Computed values

SOGGA11 run on BeSiAs2 in Pmn21 finished: incompressibility = 84 GPa
MACE-MPA-0 (machine-learned potential) run on BaTiO3 in C2/c finished: average volume per atom = 18.6 Å3/atom [measured: BaTiO3 (R3m): volume = 12.84 Å³/atom (diffraction)]